We ran HSE06@PBE on HfSnSiO6 (P2) (under uniaxial strain of +3% in the [010] direction, other dimensions fixed) and found that its computed min. direct gap is 5.235 eV.

When NbZr2Hf2N5 (I4/mmm) (+2% (110) biaxial strain, out-of-plane dimension fixed) is calculated with PET-OMat-S (machine-learned potential), the E(ε) − E(0) is 17.54 meV/atom and the direction-averaged in-plane stress σ_ip (positive for tension) is 11.20 GPa.

We ran PBEsol on Ti2PbBaO6 (Pmm2) (biaxially strained by -3% in the (001) plane) and found that its computed energy band gap is 2.09 eV.

We ran optB88-vdW on AuNi4Mn2Si (R-3m) and found that its total magnetic moment per atom is 0.96 μB per atom.

We ran PET-OMat-S (machine-learned potential) on a sheet of InSe (+3% biaxial strain in its plane) and found that its E(ε) − E(0) is 9.628 meV/atom and its mean in-plane 2D stress (positive = tensile) is 0.844 N/m.

We ran GFN1-xTB (tight binding) on rock-salt gallium nitride (+1.6% axial strain in the [111] direction) and found that its cell volume per atom is 11.1 Å3/atom. As measured, unstrained GaN (P63mc) has a volume of 11.52 Å³/atom (diffraction).

We ran PBE on Li3NaC2O6 (C2/m) (pressurized to 8 GPa) and found that its hole eff. mass (directional harmonic avg.) is 2.050 m_e.

We ran PET-OMat-S+D3(BJ) (machine-learned potential) on γ-gallium selenide (R3m) (biaxially strained by -1.5% in the (0001) plane) and found that its E(ε) − E(0) is 4.071 meV/atom and its direction-averaged in-plane stress σ_ip (positive for tension) is -1.814 GPa.